DFT results

Experimentally, NiSi (Pnma) has a highest zone-centre phonon of 398 cm⁻¹ (film, Raman scattering at room temperature).
Q: What does r²SCAN give for NiSi (space group P4/nmm) (remark: without LO-TO splitting)?
A: The top optical phonon is 423 cm-1.

Task: estimate the GGA-PBEsol result for BaEu4Y (space group P4/mmm) (lattice fixed to that of BaEu4Ca) (remark: without LO-TO splitting).
Answer: top optical phonon 103 cm-1

Q: What does rVV10 give for SnTi3S8 (space group C2/m) (remark: without LO-TO splitting)?
A: The top optical phonon is 362 cm-1.

Q: What does GGA-PBEsol give for Mg2CdHgZnTe5 (space group Cm) (remark: without LO-TO splitting)?
A: The top optical phonon is 261 cm-1.

Q: What does WC give for TiPb2O6 (space group P-31m) (remark: without LO-TO splitting)?
A: The top optical phonon is 632 cm-1.

Task: estimate the r²SCAN result for In2GaAl3P6 (space group P31m) (remark: without LO-TO splitting).
Answer: top optical phonon 417 cm-1

Q: What does r²SCAN give for CsCdP (space group P63/mmc) (remark: without LO-TO splitting)?
A: The top optical phonon is 262 cm-1.

Task: estimate the HSE result for Mg2Mn2SeTe3 (space group P-4m2) (remark: not the ground state; without LO-TO splitting).
Answer: top optical phonon 295 cm-1